{"formula": "TiAs (titanium arsenide)", "sg": "P6₃/mmc", "case": "uniaxially strained by +4.5% along [112̄0]", "xc": "DFT-r2SCAN", "average transverse strain [%]": -1.184}
{"formula": "4H-zinc sulphide", "sg": "P6₃mc", "case": "(0001) plane strained biaxially by +2.4%", "xc": "DFT (LDA)", "volume per atom [Å³ per atom]": 19.7, "expt.": "unstrained ZnS (4-layer polytype, P63mc): volume = 19.81 Å³/atom (diffraction)"}
{"formula": "Ta₃AlC₂ MAX phase", "xc": "PET-MAD-S 1.6 (machine-learned potential)", "softest optical mode frequency at q = 0 (negative if unstable) [cm-1]": 47.11}
{"formula": "Si₅C₃", "sg": "R3m", "case": "uniaxially strained by +1% along [0001]", "xc": "DFT-HSE06", "volume per atom [Å³ per atom]": 12.3}
{"formula": "ordered Mg₀.₂₅Cd₀.₇₅Te₀.₇₅Se₀.₂₅", "sg": "Pm", "xc": "DFT-PBEsol", "volume per atom [Å³ per atom]": 32.4}
{"formula": "alpha-ThSi2-type LaSi2", "sg": "I41/amd", "xc": "DFT-HSE06", "average DOS within approximately ±0.2 eV of the Fermi level [states/eV per atom]": 0.334}
{"formula": "MgWRh₂", "sg": "P4/mmm", "xc": "DFT-PBEsol", "remark": "without LO-TO splitting", "highest phonon wavenumber at q = 0 (without LO–TO splitting) [cm-1]": 291}
{"formula": "Ag2HgGeTe4", "sg": "I-4", "case": "-1.5% biaxial strain in the (001) plane", "xc": "DFT-PBEsol", "softest optical mode frequency at q = 0 (negative if unstable) [cm-1]": 23.38}
{"formula": "PdNiSn₄", "sg": "P4/mmm", "case": "at 4 gigapascals", "xc": "HSEsol", "average DOS within approximately ±0.2 eV of the Fermi level [states/eV per atom]": 0.301}
{"formula": "Al₅BN₆", "sg": "P31m", "case": "uniaxially strained by +3% along [0001]", "xc": "DFT-PBEsol", "energy relative to the unstrained structure [meV per atom]": 9.395, "uniaxial normal stress (compression negative) [GPa]": 10.75}
{"formula": "NaBeAs", "sg": "P6̄m2", "xc": "SCAN", "calculated electronic band gap [eV]": 0.84}
{"formula": "CoPt₈", "sg": "I4/mmm", "case": "(001) plane strained biaxially by +1.5%", "xc": "DFT-r2SCAN", "magnetic moment per atom [μB/atom]": 0.47}